First-principles data

| crystal | symmetry | measured | functional | remark | result |
|---|---|---|---|---|---|
| AlAs2Sc | #141 | - | r²SCAN | doubtful: it includes the strain energy of another functional's geometry | relative total energy (P4/mmm phase taken as zero) 7.77 meV atom⁻¹ |
| high quartz (O2Si) | - | O2Si (rutile (stishovite), P42/mnm): highest zone-centre phonon = 967 cm⁻¹ (Raman scattering) | GGA-PBEsol | without LO-TO splitting | top zone-centre optical mode 1179 cm⁻¹ |
| CuSi4ZnZr2 | #115 | - | rSCAN | doubtful: it includes the strain energy of another functional's geometry | formation energy from the elements -0.53 eV atom⁻¹ |
| Y2LuMn3O9 | P63cm | - | PBE+U | - | volume per atom 12.6 Å^3/atom |